According to r²SCAN, elpasolite (dipotassium sodium hexafluoroaluminate) (under biaxial strain of +2% in the (111) plane, other dimensions fixed) (remark: without LO-TO splitting) has an ω_max(Γ) of 572 cm^-1. Experiment gives unstrained K2NaAlF6 (Fm-3m) a highest zone-centre phonon of 590 cm⁻¹ (infrared band).
According to DFT-LDA, ScGaBAs3 [P63mc] has a mean density of states in a window of roughly ±0.4 eV centred on EF of 0.471 states/eV per atom.
According to GGA-PBE, BaNa2S2 [P-3m1] has a mh* (harmonic average over directions) of 0.994 mₑ, an arithmetic mean of the Voigt and Reuss shear moduli of 20.54 GPa, a Hill-averaged Young's modulus of 51.33 GPa, a C11 of 60.62 GPa and a C12 of 20.37 GPa.
According to PET-OMat-S (machine-learned potential), TiScN2 [P4/mmm] has an enthalpy of formation of -1.8 eV/atom.
At the GGA-PBEsol level, Mo2VCsO8 [P-3m1] (under +3% shear between [11-20] and [0001]) shows a mean nearest-neighbour distance of 1.890 Å, a minimum first-shell distance around V of 1.940 Å and a maximum distance from V to its first-shell neighbors of 1.954 Å.
According to r²SCAN, SnZn3Te4 [P4/mmm] has a ρ_calc of 6.658 g cm⁻³, a mean nearest-neighbour distance of 2.838 Å, a length of lattice vector a of 4.208 Å, a unit-cell parameter c of 11.62 Å and a mean bond length between the Zn site and its 6 nearest neighbours of 2.939 Å.
At the r2SCAN+rVV10 level, silicon carbide [Imm2] shows a calculated band-gap energy of 0.0 eV. In the lab, SiC (4H, P63mc) shows a band gap of 3.2 eV (indirect).
According to GGA-PBE, TiSiC2 [P63mc] (uniaxial [0001] strain of +1.5%) (remark: doubtful) has a mean electronic dielectric constant ε∞ of 12.92 and an orientationally averaged refractive index in the long-wavelength limit of 3.594.